| formula | space group | system | functional | remark | result | measured |
|---|---|---|---|---|---|---|
| cubic Mn₃O₄Zn | P4̄3m | - | rigid-ion Morse (force field) | not the ground state | transverse speed of sound in a polycrystal 2.200 km/s; elastic Debye temperature 312.7 K | - |
| rhombohedral InLa₂O₆Ti | R3̄ | - | HSE | - | lowest optical phonon at the zone centre (negative if imaginary) 25.11 cm⁻¹ | - |
| Li2H4O2BrI | Pmm2 | +1% uniaxial strain along [001] | r2SCAN+D3(BJ) | - | lowest optical phonon at the zone centre (negative if imaginary) 47.96 cm⁻¹; mean electronic relative permittivity 3.022; long-wavelength refractive index (mean over directions) 1.738 | - |
| tetragonal Mg₅O₇Zn₂ | I4/mmm | - | AM05 | doubtful: it includes the strain energy of another functional's geometry | formation energy -2.38 eV/atom | - |
| Heusler Pd₂ScSn | Fm3̄m | [001] axis strained uniaxially by +2% | rev-vdW-DF2 | - | calculated band gap 0.00 eV | unstrained Pd2ScSn (Fm-3m): band gap 0 eV (a metal, no gap) |
| triclinic ordered Ge₀.₅SiSn₀.₅PbC₂ | P1 | - | mBEEF | - | hole mass (harmonic mean over directions) 0.141 m_e; energy of mixing from GeSi4C4Sn and GePb4C4Sn in the I-4 structure 39.08 meV/atom | - |
| tetragonal GdNSn | P4/nmm | at a pressure of 0.5 GPa | mBEEF | - | net magnetic moment 2.20 μB/atom | - |
| orthorhombic GaHfMo | Imma | - | r²SCAN | - | phonon-limited resistivity at 300 K 29.1 μΩ cm | - |
| InBNAs | R3m | +1.5% shear strain between [1-100] and [0001] | HISS | doubtful | calculated band gap 0.52 eV | - |
| monoclinic ordered BeGeP₁.₅Sb₀.₅ | C2 | - | r²SCAN | - | volume 19.2 Å³/atom | - |
| monoclinic BiSbSeTe₂ | P2/m | - | HSE06+D3(BJ) | - | calculated smallest direct gap 0.204 eV | - |
| wurtzite indium arsenide | - | [0001] axis strained uniaxially by -1.6% | PET-MAD-S 1.6+D3(BJ) (machine-learned potential) | - | volume 27.8 Å³/atom | unstrained InAs (F-43m): volume 27.79 Å³/atom (diffraction) |
| orthorhombic AgCaCu | Imma | - | MACE-MPA-0 (machine-learned potential) | - | bulk modulus 52 GPa | - |
| trigonal AlInN₃Sc | P3m1 | - | GGA-PBEsol | - | hole mass (harmonic mean over directions) 0.686 m_e; shear modulus (Hill average) 128.8 GPa; Young's modulus (Hill average) 321.6 GPa; elastic constant C11 407.6 GPa; elastic constant C12 132.2 GPa | - |
| monoclinic ordered Zr₀.₇₅Ti₀.₂₅Se₀.₅Te₁.₅ | P2/m | - | r2SCAN+D3(BJ) | - | calculated band gap 0.00 eV | - |
| V2Ru3Ir3 | P-6m2 | - | r²SCAN | - | density of states within about 0.2 eV of the Fermi level 1.105 states/eV per atom | - |
| rhombohedral La₂PtSe | R3̄m | - | SOGGA | doubtful | mean Fermi velocity 2.949 10⁵ m/s | - |
| Y4ZrCu | P4/mmm | - | SevenNet-l3i5 (machine-learned potential) | without LO-TO splitting | highest zone-center phonon frequency 184 cm-1 | - |
| trigonal NiTeW | P3m1 | - | rVV10 | - | calculated band gap 0.00 eV | - |
| tetragonal Al₂B₃N₅ | I4̄m2 | biaxially strained by -2% in the (100) plane | HSE | - | calculated smallest direct gap 4.360 eV; energy relative to the unstrained cell 15.56 meV/atom; mean in-plane stress, positive in tension -16.85 GPa | - |
| tetragonal ordered LiGa₀.₅Al₀.₅O₂ | I4̄ | - | HSEsol | - | calculated smallest direct gap 6.081 eV | - |
| tetragonal Al₄AuRh₃ | P4/mmm | - | GGA-PBEsol | - | formation energy -0.89 eV/atom | - |
| tetragonal carbon dioxide (CO₂) | I4̄m2 | - | r²SCAN | - | calculated smallest direct gap 8.994 eV | - |
| trigonal AlCsH₆LiRb | P3m1 | - | WC | - | hole mass (harmonic mean over directions) 1.032 m_e | - |